When GaAl3O6 (R3) (+1.8% shear strain between [11-20] and [0001]) is calculated with PBEsol, the theoretical minimum direct band gap is 4.849 eV. In the lab, GaAl3O6 (alloy, R-3c) shows a band gap of 7.88 eV (film, XPS energy-loss onset).
When ordered Ga0.5Al0.5N (No. 160) (R3m-ordered, unlike-pair fraction 38%) is calculated with SevenNet-0 (machine-learned potential), the formation enthalpy is -0.98 eV per atom.